* NiNbGe2 (P4/nmm): r2SCAN meta-GGA density of states within about 0.4 eV of the Fermi energy 0.461 states/eV per atom, spin polarization ratio near the Fermi energy -24.08 %, largest atomic spin magnetic moment 0.428 μB
* tetragonal MnPdNiAu (I-4m2): DFT (PBEsol) density of states within about 0.4 eV of the Fermi energy 0.926 states/eV per atom, largest atomic spin magnetic moment 3.721 μB
* rhombohedral BaBi₂O₄ (R-3m), 2D slab, 1 monolayer: HSE06+D3 calculated min. direct gap 4.327 eV
* tetragonal Ti₂TaZn (P4/mmm): AM05 density of states within about 0.2 eV of the Fermi energy 1.345 states/eV per atom, avg. Fermi velocity v_F 2.810 10⁵ m/s
* hexagonal Mn₄AuC₂As (P-6m2), rhenium-on-manganese substitution (site 1 of 2), site fraction 1/16: PBEsol+DMFT max. long-lived d moment (PM state) 2.691 μB, highest instantaneous on-site magnetic moment of the d electrons 3.073 μB
* tetragonal Cd₃Hg₂S₄Se (I-4m2), (100) surface, slab thickness = 8.3 Å: r2SCAN meta-GGA specific surface energy 0.34 J/m^2
* tetragonal YB₄ (P4/mbm): DFT (PBEsol) average volume per atom 10.0 Å³ per atom [observed: volume = 10.16 Å³/atom (diffraction)]
* tetragonal RuCo₂Al₃ (P4/mmm), (110) surface, slab thickness = 4.1 Å: r2SCAN meta-GGA (remark: doubtful) largest atomic spin magnetic moment 1.515 μB
* triclinic Ba₂Se₃ (P-1), (010) surface, slab thickness = 9.8 Å: DFT (PBEsol) electron affinity (EA) 2.03 eV
* trigonal TiPt₄Se₈Te₂ (P3m1), neutral platinum vacancy defect (site 1 of 4), 45 atoms per supercell: HSE06+D3(BJ) net magnetic moment of the simulation cell (spin only) 2.258 μB, largest atomic spin magnetic moment 0.294 μB
* monoclinic In₂Ga₂Al₃N₇ (Cm): DFT (PBEsol) average volume per atom 12.0 Å³ per atom
* rock-salt ZnO (Fm-3m): r2SCAN meta-GGA average volume per atom 9.8 Å³ per atom [observed: ZnO (P63mc): volume = 11.80 Å³/atom (diffraction)]